Task: estimate the PBEsol result for TaNbO5 in Pm (+2.4% biaxial strain in the (001) plane).
Answer: calculated band gap 1.46 eV

Task: estimate the PBE result for Ta5P6 in P6_3/mcm.
Answer: density 9.740 g/cm³, mean distance to the nearest neighbour 2.508 Å, lattice constant a 6.043 Å, lattice constant c 11.76 Å and mean distance from the P site to its 5 nearest neighbours 2.525 Å

Q: What does PBE+D3(BJ) give for ordered Ga0.75Al0.25N in P3m1?
A: The volume is 11.6 Å³/atom.

Task: estimate the LDA result for Pb2ZnF6 in Immm (remark: without LO-TO splitting).
Answer: top optical phonon 403 cm-1

Task: estimate the PET-OMAD-S (machine-learned potential) result for Mo3Ti4N7 in C2/m.
Answer: shear modulus (Hill average) 125.7 GPa, Young's modulus (Hill average) 328.0 GPa, Poisson's ratio (Hill average) 0.304, longitudinal speed of sound in a polycrystal 7.903 km/s, transverse speed of sound in a polycrystal 4.192 km/s and elastic Debye temperature 656.9 K

Task: estimate the PBE result for NaLiSc2Se4 in P4/mmm.
Answer: bulk modulus 60 GPa

Task: estimate the PBEsol result for BaCuSeF in P4/nmm (remark: doubtful).
Answer: hole mass (harmonic mean over directions) 0.650 m_e

Q: What does LDA give for B1 lead telluride (+1% biaxial strain in the (001) plane)?
A: The volume is 32.7 Å³/atom.
In the lab, unstrained PbTe (Fm-3m) shows a volume of 33.60 Å³/atom (diffraction).

Q: What does r2SCAN give for cadmium chloride in R-3m?
A: The calculated band gap is 3.94 eV.
As measured, it has a band gap of 6.4 eV (single crystal, near-normal-incidence reflectance).

Task: estimate the GW (G₀W₀@PBE) result for rock salt rubidium hydride.
Answer: calculated band gap 5.26 eV
As measured, it has a band gap of 4.91 eV (powder, optical transmission).

Q: What does PBE give for TiTaSi4 in F222 (at 12 GPa)?
A: The density of states within about 0.2 eV of the Fermi level is 0.245 states/eV per atom.

Task: estimate the Stillinger-Weber (force field) result for ordered ZnSe0.5Te0.5 in R3m (+1% uniaxial strain along [0001]).
Answer: energy relative to the unstrained cell 0.750 meV/atom and uniaxial stress, positive in tension 0.940 GPa

Task: estimate the optB86b-vdW result for Sr2NbTiO6 in P4/mmm (at 8 GPa).
Answer: density of states within about 0.2 eV of the Fermi level 0.183 states/eV per atom

Task: estimate the CHGNet 0.3.0 (machine-learned potential) result for ordered Ge0.5Si0.5O2 in Pc.
Answer: volume 15.6 Å³/atom

Task: estimate the PBE0 result for GeZrO3 in Pm-3m.
Answer: calculated smallest direct gap 3.526 eV

Task: estimate the HSE06@PBE result for a 2D slab of SnPtS4.
Answer: electron affinity 4.59 eV